monoclinic CaNd<sub>3</sub>Ru<sub>4</sub>O<sub>12</sub> (calcium neodymium ruthenium oxide) (Pm), (021) face | r2SCAN | specific surface energy 1.54 J/m^2
orthorhombic BaRuO<sub>3</sub> (barium ruthenium oxide) (Pna2<sub>1</sub>) | r2SCAN+U | maximum local magnetic moment 1.06 μ_B | J<sub>s</sub> 0.00 T [measured: BaRuO3 (3C cubic perovskite, Pm-3m): saturation moment per atom = 0.16 μB]
tetragonal LiGa<sub>2</sub>AsS<sub>2</sub> (I-4m2) | r2SCAN+rVV10 | ionisation energy of a hydrogen-like donor 35.6 meV | orbit radius of a donor electron in the hydrogenic model 22.2 angstrom | ε<sub>static</sub> (point-charge screening) 9.1
tetragonal KSr<sub>4</sub>Ti<sub>2</sub>Ta<sub>6</sub>Ru<sub>16</sub>Sn<sub>8</sub> (I4mm) | r2SCAN+rVV10 | formation enthalpy -0.47 eV atom⁻¹
tetragonal Ta<sub>3</sub>Re<sub>4</sub>Al intermetallic (I4/mmm), (102) face | r2SCAN | specific surface energy 3.41 J/m^2
triclinic SnMoAs<sub>22</sub>Te<sub>12</sub>Se<sub>24</sub> (P1) | r2SCAN+rVV10 | volumetric mass density 5.61 g/cm³ | energy above the lowest-energy combination of other phases 24 meV atom⁻¹ | crystal binding energy relative to isolated atoms 2.98 eV atom⁻¹
LaAlN2 (I-42d) | HSE06+D3 | formation enthalpy -1.41 eV atom⁻¹
Sr3Ge2Sb4 (P21/c) | r2SCAN | calculated direct gap E<sub>g</sub>^dir 0.71 eV
Zr5Te4 (I4/m) | r2SCAN+rVV10 | magnetic moment per atom 0.00 μ_B/atom
monoclinic Hf<sub>3</sub>GeO<sub>2</sub>(AsO<sub>4</sub>)<sub>4</sub> (Cm), neutral missing oxygen atom, O-rich | r2SCAN | defect formation enthalpy ΔH<sub>f</sub> 1.43 eV
orthorhombic HfAs<sub>2</sub> (hafnium arsenide) (Pnma), (101) face | r2SCAN | work function 4.13 eV
tetragonal Pb<sub>15</sub>RhS<sub>32</sub> (lead rhodium sulfide) (I4), (001) face | r2SCAN | specific surface energy 0.30 J/m^2